{"compound": "Sc3AlN", "space_group": "P63/mmc", "method": "DFT (PBEsol)", "remark": "doubtful", "bulk resistivity at room temperature [μΩ cm]": 52, "experiment": "Sc3AlN (Pm-3m): resistivity = 41.2 μΩ cm (single crystal, film, 295 K)"}
{"compound": "ordered Al0.5In0.5As0.25Sb0.75", "space_group": "C2, no. 5", "method": "r2SCAN meta-GGA", "ρ [g cm⁻³]": 4.953, "mean distance to the closest neighbouring atom [angstrom]": 2.602, "a [angstrom]": 13.88, "unit cell dimension b [angstrom]": 6.248, "c-axis lattice parameter [angstrom]": 6.246, "conventional unit-cell parameter β [degrees]": 116.4}
{"compound": "SnSi5C6", "space_group": "P3m1, no. 156", "method": "r2SCAN meta-GGA", "transverse acoustic velocity v_T in polycrystalline form [km/s]": 6.442, "elastic Debye temperature θ_D [K]": 943.3}
{"compound": "GaAlB3N5", "space_group": "R3m, no. 160", "method": "SevenNet-l3i5 (machine-learned potential)", "volume per atom [Å³/atom]": 8}